DFT results

Compound, Symmetry, Case, Theory, Remark, Result, observed
monoclinic LaHS2, P21/m, "-3% uniaxial strain along [100], other dimensions held", HSE06, without LO-TO splitting, highest zone-center phonon frequency 2710 cm-1, -
rhombohedral Al3CoTa2, R-3m, -, PBEsol, -, bulk modulus 184 GPa, -
Li2Al, Cmcm, -, SevenNet-0 (machine-learned potential), -, lowest optical phonon at the zone centre (negative if imaginary) 85.43 cm⁻¹, -
tetragonal AlNi2Mg, P4/mmm, -, PBEsol, -, formation energy -0.40 eV/atom, -
hexagonal Cu3Nb, P63/mmc, -, HSE06, -, calculated band gap 0.00 eV, -
cubic ScBaO3, Pm-3m, -, mBEEF, -, density of states within about 0.2 eV of the Fermi level 1.130 states/eV per atom, -
hexagonal SnPt2Sc, P63/mmc, -, r2SCAN, -, density of states within about 0.2 eV of the Fermi level 0.394 states/eV per atom, -
BaWS4, I41/a, -, HSE06, -, calculated band gap 2.33 eV, -
CdAl4As4S, R3m, +1.5% biaxial strain in the (0001) plane, r2SCAN, -, lattice constant a 4.088 Å; lattice constant c 49.27 Å; density 3.856 g/cm³; mean distance to the nearest neighbour 2.443 Å; shortest distance from Cd to its first shell of neighbours 2.590 Å; longest distance from Cd to its first shell of neighbours 2.591 Å, -
tetragonal VGeO4, I-4, -2% uniaxial strain along [001], PBEsol, without LO-TO splitting, highest zone-center phonon frequency 833 cm-1, -
HfZrO4, Pmn21, "+3% uniaxial strain along [100], other dimensions held", HSE06, -, calculated band gap 4.90 eV, -
hexagonal PbNaSb, P63mc, -, HSE06, doubtful: the gap is so narrow that the bands may be crossed or inverted, calculated smallest direct gap 1.022 eV, -
tetragonal ZnFe2Ti3, P4/mmm, -, HSE06, -, density of states within about 0.4 eV of the Fermi level 0.258 states/eV per atom, -
InRuAs, P-62m, -, LDA, -, volume 17.0 Å³/atom, -
tetragonal Mo3TiTa, I4mm, -, PBEsol, -, "resistivity times mean free path, ρλ (in the basal plane) 6.004 10⁻¹⁶ Ω m²; resistivity times mean free path, ρλ (along c) 9.764 10⁻¹⁶ Ω m²; Poisson's ratio (Hill average) 0.344; longitudinal speed of sound in a polycrystal 5.488 km/s; transverse speed of sound in a polycrystal 2.677 km/s; elastic Debye temperature 357.4 K", -
tetragonal AlGa2InP4, P-42m, -, r2SCAN, -, density 3.897 g/cm³; mean distance to the nearest neighbour 2.395 Å; lattice constant a 5.562 Å; lattice constant c 5.581 Å; mean distance from the P site to its 4 nearest neighbours 2.413 Å, -
Nb2Te, P4/nmm, -, rVV10, -, volume 22.4 Å³/atom, -
trigonal ZnCdSSe, P3m1, "-2.4% biaxial strain in the (0001) plane, other dimensions held", PET-MAD-S 1.6 (machine-learned potential), -, "energy relative to the unstrained cell 12.13 meV/atom; mean in-plane stress, positive in tension -3.530 GPa", -
rhombohedral SrRaSTe, R3m, -, optPBE-vdW, -, volume 37.1 Å³/atom, -
Ge2Sb2S2Te3, R3m, -, rev-vdW-DF2, -, calculated smallest direct gap 0.499 eV, -
cubic Rh3Cr, Pm-3m, -, r²SCAN-L, -, net magnetic moment 0.39 μB/atom, -
tetragonal AlRh2La2Si, P4mm, on the lattice of La2Co2AlSi, r2SCAN, -, density of states within about 0.2 eV of the Fermi level 0.426 states/eV per atom, -
cubic BAs, F-43m, -, r2SCAN, -, calculated band gap 1.38 eV, "band gap = 1.83 eV (zincblende, single crystal, UV-Vis transmission)"
hexagonal ZnTi3N, P63/mmc, -, PBEsol, -, volume 13.3 Å³/atom, -
cubic GaVF3, Pm-3m, -, r2SCAN, doubtful: two programs disagree under PBEsol, highest zone-centre vibration of the computed cell 533.4 cm⁻¹, -
hexagonal BiSeBr, P63mc, +2.25% biaxial strain in the (0001) plane, r²SCAN+D3(BJ), -, lowest optical phonon at the zone centre (negative if imaginary) 18.66 cm⁻¹, -
tetragonal AlGa3Ba, I4mm, -, HSE06, -, density of states within about 0.2 eV of the Fermi level 0.234 states/eV per atom, -
Ge2Si, I-4m2, +1.5% shear strain between [001] and [110], PBEsol on HSE06 bands+SOC, -, hole mobility at 300 K (mean over directions) 3675 cm²/(V s), -
tetragonal Rb2AsBr5, I4mm, -, PBEsol, -, hole mass (harmonic mean over directions) 1.927 m_e; shear modulus (Hill average) 6.32 GPa; Young's modulus (Hill average) 15.97 GPa; elastic constant C11 18.64 GPa; elastic constant C12 6.32 GPa; elastic constant C13 8.65 GPa, -
B1 YN, -, +0.5% biaxial strain in the (001) plane, PBEsol, without LO-TO splitting, highest zone-center phonon frequency 208 cm-1, -
tetragonal VCu2NaSe4, P-42m, on the lattice of AgCu2VSe4, HSE06, -, lowest optical phonon at the zone centre (negative if imaginary) 24.16 cm⁻¹, -
cubic TaCu3S4, P-43m, -, TM, -, formation energy -0.45 eV/atom, -